GGA-PBEsol run on C₄GeMo₂Ti₃ (No. 194) finished: cell volume per atom = 11.1 Å^3/atom
r²SCAN run on AlB₆EuO₁₈Sr₅Y (No. 1) finished: cell volume per atom = 12.1 Å^3/atom
r²SCAN run on Sc2AuAl3 (R-3m), no spin finished: cell volume per atom = 17.9 Å^3/atom
r²SCAN+U run on BaK₂O₁₆P₄V₂ (No. 2) finished: cell volume per atom = 13.9 Å^3/atom
r²SCAN run on Co-Ni-Pb compound Co₁₅Ni₂Pb (No. 129) finished: cell volume per atom = 11.9 Å^3/atom
r²SCAN run on MnU4N8 (P4/mmm) finished: cell volume per atom = 12.1 Å^3/atom
r²SCAN+rVV10 run on CsOH·3H₂O (No. 14) finished: cell volume per atom = 10.2 Å^3/atom; vs observed: volume 10.76 Å³/atom (diffraction)
r²SCAN run on titanium gallium nitride Ti₃Ga₂N₂ (No. 164) finished: cell volume per atom = 12.8 Å^3/atom
r²SCAN run on barium silver bismuth oxide Ba₂AgBiO₆ (No. 225) finished: cell volume per atom = 15.0 Å^3/atom
r²SCANh run on Ga₁₅La₈O₃₆Sb (No. 8) finished: cell volume per atom = 13.2 Å^3/atom
r²SCAN run on tantalum molybdenum carbide TaMoC (No. 12) finished: cell volume per atom = 13.2 Å^3/atom
r²SCAN run on Ag₂Al₆Au₂Cu₆Ni₃ (No. 65) finished: cell volume per atom = 13.2 Å^3/atom
r²SCAN+rVV10 run on Li2AgAsS4 (I-4) finished: cell volume per atom = 20.9 Å^3/atom
r²SCAN run on Ba₄Ga₃O₁₈Pb₂Ta₃ (No. 44) finished: cell volume per atom = 12.9 Å^3/atom
r²SCAN+rVV10 run on cesium indium selenide CsInSe₂ (No. 15) finished: cell volume per atom = 35.2 Å^3/atom
r²SCAN+rVV10 run on BrGaTe (No. 58) finished: cell volume per atom = 30.8 Å^3/atom
r²SCAN run on palladium boride Pd₆B (No. 70) finished: cell volume per atom = 14.0 Å^3/atom
r²SCANh run on Ag₃₂O₃₂PoS₈Te₇ (No. 146) finished: cell volume per atom = 16.7 Å^3/atom
r²SCAN+U run on Mg8Mo16O31N (P1) finished: cell volume per atom = 12.1 Å^3/atom
r²SCAN run on Li-Y-Pd compound Li₂YPd₂ (No. 123) finished: cell volume per atom = 17.7 Å^3/atom
r²SCAN run on lanthanum ditelluride (LaTe₂) (No. 12) finished: cell volume per atom = 36.5 Å^3/atom; vs observed: LaTe2 (P4/nmm): volume 31.74 Å³/atom (diffraction)
r²SCAN run on potassium sodium rhodium fluoride KNa₁₁Rh₆F₃₆ (No. 143) finished: cell volume per atom = 13.0 Å^3/atom
r²SCAN run on calcium platinum oxide CaPtO₃ (No. 148) finished: cell volume per atom = 12.7 Å^3/atom; vs observed: CaPtO3 (Cmcm): volume 11.40 Å³/atom (diffraction)
r²SCAN run on Nb-Ni compound NbNi₈ (No. 139) finished: cell volume per atom = 11.2 Å^3/atom